Computed values

At the OFR2 level, trigonal CoAu2AgIn (P3m1, no. 156) (remark: doubtful: it includes the strain energy of another functional's geometry) shows a formation energy per atom of 0.13 eV per atom. At the rVV10 level, monoclinic C10Br8N2 (P2_1/c, no. 14) (at a pressure of 1 GPa) shows a lowest optical phonon frequency at Γ (imaginary shown as negative) of 24.02 cm^-1. At the GFN1-xTB (tight binding) level, tetragonal HgCu8 (I4/mmm, no. 139) shows a compression modulus of 44 GPa. According to GGA-PBEsol, monoclinic In3PAsSb (Pm, no. 6) ((001) in-plane biaxial strain of +2%) has an elastic strain energy of 7.637 meV/atom and a mean in-plane stress (negative in compression) of 2.046 GPa. At the mBEEF level, Hg7Se6Te (R3m) (remark: doubtful: it includes the strain energy of another functional's geometry) shows a formation energy per atom of -0.21 eV per atom. According to PET-OMat-S (machine-learned potential), tetragonal Mg4Pt3In (P4/mmm, no. 123) has a formation energy per atom of -0.66 eV per atom. According to GGA-PBEsol, tetragonal CsRbLi2Te2 (P4mm, no. 99) has a ΘD (elastic) of 162.2 K. At the PET-OMAD-S (machine-learned potential) level, cubic SrAu4Sn (F-43m, no. 216) shows a Voigt–Reuss–Hill shear modulus of 22.84 GPa, an E_Hill of 63.46 GPa, an elastic stiffness coefficient c11 of 117.3 GPa, an elastic stiffness coefficient c12 of 84.89 GPa, an elastic stiffness coefficient c44 of 28.73 GPa and a ν (Hill average) of 0.390. According to r2SCAN+D3(BJ), monoclinic P4SO6 (P2_1/c, no. 14) (at a pressure of 1 GPa) has a maximum distance from P to its first-shell neighbors of 1.683 Å and a (V − V0)/V0 of -6.687 %. At the SG4 level, Hf6ZrTiN2 (P4/mmm) (P4/mmm order with 67% unlike pairs) (remark: doubtful: it includes the strain energy of another functional's geometry) shows a ΔE relative to the Fm-3m configuration of -4.951 meV/atom. According to vdW-DF2, tetragonal LiSr2CuO4 (P4/mmm, no. 123) has an average volume per atom of 14.1 Å³/atom. At the GGA-PBEsol level, rhombohedral RuZn2Cu4 (R3m, no. 160) shows an average volume per atom of 12.4 Å³/atom. According to mBJ, wurtzite-derived β-copper gallium oxide has an onset energy of strong light absorption (abs. coeff. 10/μm) of 2.552 eV, a R at 589 nm of 13.31 %, a refractive index at 589 nm of 2.075, an extinction coefficient at 589 nm of 0.346, a refractive index at 193 nm of 1.772 and an extinction coefficient at 193 nm of 0.501. According to CHGNet 0.3.0 (machine-learned potential), LiCd2GaS4 (I-4) (+4.5% biaxial strain in the (001) plane, other dimensions held) has an elastic strain energy of 23.94 meV/atom and a mean in-plane stress (negative in compression) of 3.252 GPa. According to r²SCAN, Pb4Sn2Se5Te (P3m1) (at 2 GPa) has a calculated Eg of 0.22 eV. According to r²SCAN, stannite Cu2HgSnSe4 (I-42m) (-1% biaxial strain in the (001) plane) has a lattice constant a of 5.809 Å, a unit-cell parameter c of 11.64 Å, a mass per unit volume of 6.445 g/cm^3, a mean NN distance of 2.467 Å, a shortest bond length from Cu to its first coordination sphere of 2.412 Å and a maximum distance from Cu to its first-shell neighbors of 2.412 Å. Measurements on unstrained Cu2HgSnSe4 (stannite, I-42m) find a = 5.818, c = 11.48 Å (300 K). Measurements on unstrained Cu2HgSnSe4 (tetragonal, I-42m) find a density of 6.514 g/cm³ (calculated from lattice parameters, X-ray). At the PET-OMat-S (machine-learned potential) level, TiAu5As (P4/mmm) shows a compression modulus of 107 GPa. According to PET-OMat-S (machine-learned potential), Pb3MgSnSe5 (R3m) has an average volume per atom of 27.8 Å³/atom. According to HSE, hexagonal YPd2Al3 (P6/mmm, no. 191) (remark: without LO-TO splitting) has an ω_max(Γ) of 444 cm^-1. At the GGA-PBEsol level, MgLa3N (Pmmm) (-1% biaxial strain in the (010) plane) shows a calculated Eg of 0.00 eV. According to PET-OMat-S (machine-learned potential), orthorhombic ScTiRu (Pmmm, no. 47) has an average volume per atom of 17.3 Å³/atom. According to rVV10, trigonal NbSnS2Se2 (P-3m1, no. 164) has a mass per unit volume of 5.196 g/cm^3, a mean NN distance of 2.631 Å, a lattice constant a of 3.649 Å, a unit-cell parameter c of 12.02 Å and a mean Nb-site bond distance (CN = 6) of 2.661 Å. At the r²SCAN level, MgLa2NiIn (P4/mmm) (+1.5% shear strain between [110] and [001]) shows a near-Fermi-level density of states (DOS, window half-width ≈ 0.2 eV) of 0.777 states/eV per atom, an elastic strain energy of 0.467 meV/atom and a shear stress of 0.352 GPa. According to r2SCAN+D3(BJ), monoclinic BiAs7Te12 (Pm, no. 6) has an avg. 1NN shell distance (Te site) of 2.825 Å. At the PET-MAD-S 1.6 (machine-learned potential) level, rhombohedral GaTlF6 (R-3, no. 148) shows a compression modulus of 34 GPa. At the r²SCAN level, K3Mg2F7 (I4/mmm) (-1% biaxial strain in the (001) plane) shows a directionally averaged hole effective mass (harmonic mean) of 3.485 m₀, an elastic strain energy of 1.617 meV/atom and a mean in-plane stress (negative in compression) of -1.486 GPa. At the HSE level, IrCuS4 (Cmmm) (remark: doubtful: it relaxed to a cell whose proportions differ from the given one's by over 8%) shows a near-Fermi-level density of states (DOS, window half-width ≈ 0.2 eV) of 0.597 states/eV per atom. At the HSE06+D3(BJ) level, orthorhombic TaW3Se8 (Pmm2, no. 25) shows a calculated Eg of 0.00 eV. At the HSE level, rhombohedral CdSnO3 (cadmium metastannate) (R-3c, no. 167) ((0001) in-plane biaxial strain of +1%) shows a calculated Eg (direct) of 2.341 eV and a median energy of optical transitions of 9.609 eV. In experiments on unstrained CdSnO3 (Pnma), the band gap is 3.0 eV (powder). At the Stillinger-Weber (force field) level, monoclinic Cd3Hg2Se2Te3 (Cm, no. 8) ((001) in-plane biaxial strain of +1.6%) shows an elastic strain energy of 4.183 meV/atom and a mean in-plane stress (negative in compression) of 1.314 GPa. According to GGA-PBEsol, rhombohedral Pb4ZnS2Se3 (R-3m, no. 166) has a lowest optical phonon frequency at Γ (imaginary shown as negative) of 35.34 cm^-1. According to DFT-LDA, orthorhombic Na2HgSnS2Te2 (Fmm2, no. 42) has a near-Fermi-level density of states (DOS, window half-width ≈ 0.2 eV) of 0.099 states/eV per atom.